La3Al15Ti5O37 (Cc): calculated and measured properties

### Volume
| source | value | notes |
|---|---|---|
| HSE06 hybrid DFT | 10.37 Å³/atom | calculated |
| DFT (PBEsol) | 10.37 Å³/atom | calculated |
| MACE-MPA-0 (machine-learned potential) | 10.72 Å³/atom | calculated |
| expt. | 9.93 Å³/atom | 293 K, diffraction |